Calculated properties

According to PET-MAD-S 1.6 (machine-learned potential), trigonal gallium aluminum phosphide (GaAl2P3) (#156) (external pressure of 1 GPa) has an atomic volume of 20.2 Å³ per atom.
At the r²SCAN level, monoclinic Mg3La3AlGa2Si3 (#5) shows an atomic volume of 23.7 Å³ per atom.
At the HISS level, CoNiCuSn2 (P3m1) (+2% biaxial strain in the (11-20) plane) shows an atomic volume of 15.6 Å³ per atom.
At the r²SCAN level, Ca2PdSe (R-3m) shows an atomic volume of 25.8 Å³ per atom.
According to r²SCAN, MgCd4O5 (I4/m) (-2% biaxial strain in the (100) plane) has an atomic volume of 12.1 Å³ per atom.
According to PET-OMat-S (machine-learned potential), tetragonal Ca2Fe2OS2F2 (#139) has an atomic volume of 15.7 Å³ per atom.
According to N12, cubic TaRhSn intermetallic (#216) (+1.5% isotropic strain within the (001) plane) has an atomic volume of 19.4 Å³ per atom.
At the PET-OMAD-S (machine-learned potential) level, monoclinic calcium phosphide (CaP4) (#14) shows an atomic volume of 22.4 Å³ per atom.
According to MS0, monoclinic iron bismuth telluride (FeBiTe) (#14) has an atomic volume of 21.2 Å³ per atom.
At the BEEF-vdW level, cubic AlNbO4 (aluminum niobate) (#216) shows an atomic volume of 24.1 Å³ per atom.
At the MS-B86bl level, tetragonal RhGa2 intermetallic (#140) shows an atomic volume of 16.1 Å³ per atom.
At the HSE06 level, trigonal molybdenum tungsten aluminum nitride (MoW2AlN4) (#156) shows an atomic volume of 11.3 Å³ per atom.
According to GGA-PBEsol, orthorhombic SrCaAu2Zn intermetallic (#44) has an atomic volume of 23.8 Å³ per atom.
At the HSE06 level, Mo2CuRh (I4/mmm) shows an atomic volume of 13.9 Å³ per atom.
At the WC level, tetragonal AuPd intermetallic (#141) shows an atomic volume of 15.9 Å³ per atom.
When YZn3 (Pnma) is measured, the volume is 18.62 Å³/atom (diffraction). At the PET-OMAD-S (machine-learned potential) level, cubic YZn3 intermetallic (#221) shows an atomic volume of 18.6 Å³ per atom.
According to optB86b-vdW, hexagonal SrAu3Ga2 intermetallic (#191) has an atomic volume of 20.7 Å³ per atom.
At the PET-OMat-S (machine-learned potential) level, trigonal K2PbSnBi2 intermetallic (#156) shows an atomic volume of 41.0 Å³ per atom.
Experimentally, unstrained Ti2N (I41/amd) has a volume of 12.58 Å³/atom (diffraction). At the PET-OMAD-S (machine-learned potential) level, δ′-Ti2N (I41/amd) (-2% biaxial strain in the (100) plane) shows an atomic volume of 12.0 Å³ per atom.
According to MS0, Sc2GaAlN4 (C2/m) has an atomic volume of 10.2 Å³ per atom.
At the r2SCAN+SOC level, In6NP2As3 (P3m1) shows an atomic volume of 25.3 Å³ per atom.
According to rigid-ion Morse (force field), orthorhombic ordered Sr0.5Ca0.5TiO3 (#44) has an atomic volume of 11.7 Å³ per atom.
According to AM05, trigonal lanthanum lutetium copper oxide (LaLuCu2O4) (#164) has an atomic volume of 16.3 Å³ per atom.
According to HISS, MnBi2O6 (P-31m) (remark: not the ground state; doubtful) has an atomic volume of 13.1 Å³ per atom.
At the PET-MAD-S 1.6 (machine-learned potential) level, cubic cesium mercury selenide (Cs2HgSe) (#225) shows an atomic volume of 40.4 Å³ per atom.
According to SevenNet-l3i5 (machine-learned potential), BaNiRhGe2 (I-4m2) (remark: doubtful: it relaxed to a cell whose proportions differ from the given one's by over 8%) has an atomic volume of 21.4 Å³ per atom.
According to r2SCAN+SOC, Rh4Sb3AsSe4 (R3) has an atomic volume of 19.5 Å³ per atom.
At the MACE-MPA-0 (machine-learned potential) level, tetragonal AgCuNiSnTe4 (#82) shows an atomic volume of 29.3 Å³ per atom.
According to SevenNet-l3i5 (machine-learned potential), tetragonal Mn4CP (#97) has an atomic volume of 10.1 Å³ per atom.
At the r²SCAN level, rhombohedral chromium boride (CrB3) (#166) shows an atomic volume of 7.9 Å³ per atom.
According to r²SCAN, monoclinic ordered Si0.5Ge0.125Sn0.375 (#3) (uniaxial [001] strain of +1.2%) has an atomic volume of 25.7 Å³ per atom.
As measured, unstrained RbScO2 (P63/mmc) has a volume of 14.63 Å³/atom (diffraction). According to GGA-PBEsol, hexagonal rubidium scandium oxide (RbScO2) (#194) (uniaxial [1-100] strain of +1%) has an atomic volume of 14.4 Å³ per atom.